Calculations on the sodium tin tungsten oxide Na2SnWO6 [No. 148] ((0001) in-plane biaxial strain of +1.5%) with PET-OMAD-S (machine-learned potential) yield an energy relative to the unstrained cell of 4.382 meV/atom and a mean in-plane stress, positive in tension of 3.861 GPa.
With DFT (LDA), we obtain for Hf3N8Si3 [No. 146] a calculated smallest direct gap of 2.698 eV.
With HSE03, we obtain for a sheet of Sb2Te3 (+6% biaxial strain in its plane) a calculated band gap of 0.4 eV.
With r2SCAN+D3(BJ), we obtain for ReS2Se2Sn [No. 156] a density of states within about 0.2 eV of the Fermi level of 0.352 states/eV per atom.
With MS2, we obtain for a two-dimensional (2D) nanosheet of ordered WSe0.5Te1.5 (remark: doubtful) an ionization energy of 5.0 eV.
When Ni6MnO8 (Fm-3m) is measured, the volume is 9.60 Å³/atom (diffraction). Calculations on the nickel manganese oxide Ni6MnO8 [No. 166] with PET-OMat-S (machine-learned potential) yield a volume of 10 Å³/atom.
Calculations on BiMg2SbYb [No. 156] (-1.5% [0001] uniaxial strain) with SCAN yield a mean electron effective mass of 0.25 m_e.
With DFT-PBE, we obtain for A15 CoV3 (same cell size and shape as V3Rh) a mean distance to the nearest neighbour of 2.457 Å and a mean distance from the Co site to its 12 nearest neighbours of 2.669 Å.
Calculations on Cd2S2SeZn [No. 44] (uniaxially strained by -3.6% along [010], zero transverse strain) with DFT-PBEsol (remark: without LO-TO splitting) yield a highest zone-center phonon frequency of 326 cm-1.
Calculations on B2NP [No. 160] with DFT (LDA) (remark: doubtful: it includes the strain energy of another functional's geometry) yield a formation energy of -0.4 eV/atom.
With PET-OMAD-S+D3(BJ) (machine-learned potential), we obtain for InGaAl2N4 [Pm] (+0.75% uniaxial strain along [100]) a volume of 12 Å³/atom.
With DFT-PBEsol, we obtain for tantalum carbide [No. 156] (under 4 GPa) a density of states within about 0.4 eV of the Fermi level of 0.400 states/eV per atom.
As measured, YNbO4 (C2/c) at ambient pressure has a volume of 12.36 Å³/atom (diffraction). Calculations on YNbO4 [P-4m2] (at 3 GPa) with MACE-MPA-0 (machine-learned potential) yield a volume of 12 Å³/atom.
Calculations on AuMn intermetallic [No. 221] with MACE-MPA-0 (machine-learned potential) (remark: not the ground state) yield a shear modulus (Hill average) of 23.29 GPa, a Young's modulus (Hill average) of 65.41 GPa, an elastic constant C11 of 118.8 GPa, an elastic constant C12 of 111.6 GPa, an elastic constant C44 of 61.60 GPa and a Poisson's ratio (Hill average) of 0.404.
Calculations on ordered In0.5Al0.5Bi [No. 166] (uniaxially strained by +3% along [0001], zero transverse strain) with DFT-PBE yield a mean distance to the nearest neighbour of 3.047 Å, a shortest distance from Al to its first shell of neighbours of 2.970 Å and a longest distance from Al to its first shell of neighbours of 2.970 Å.
With DFT-PBEsol, we obtain for ordered W0.5Mo0.5O3 [No. 103] a formation energy of -2.1 eV/atom.
Calculations on L12 FePt3 with DFT-PBE (remark: not the ground state) yield an elastic Debye temperature of 287.9 K.
In experiments on CoSi (P213), the bulk modulus is 207 GPa. With PET-OMat-S (machine-learned potential), we obtain for B20 CoSi [P213] a bulk modulus of 218 GPa.
Calculations on TiTaW2Mo4 intermetallic [No. 166] with SevenNet-0 (machine-learned potential) yield a bulk modulus of 248 GPa.
With DFT-r2SCAN, we obtain for the potassium bismuth zirconium oxide KBiZr2O6 [No. 12] a volume of 18 Å³/atom.
Calculations on Al2PAs [R3m] with DFT-PBE yield a hole mass (harmonic mean over directions) of 0.277 m_e, a shear modulus (Hill average) of 43.11 GPa, a Young's modulus (Hill average) of 108.4 GPa, an elastic constant C11 of 140.0 GPa and an elastic constant C12 of 46.21 GPa.
Calculations on ordered Ge2.5Si0.5N4 [No. 216] (+1% [001] uniaxial strain) with DFT-PBE yield a volume of 10 Å³/atom.
Calculations on yttrium hafnate pyrochlore with DFT-HSE06 yield a calculated band gap of 4.7 eV.
With PBE+D3(BJ), we obtain for BiAlSe3 [R3c] a lowest optical phonon at the zone centre (negative if imaginary) of 49.36 cm⁻¹.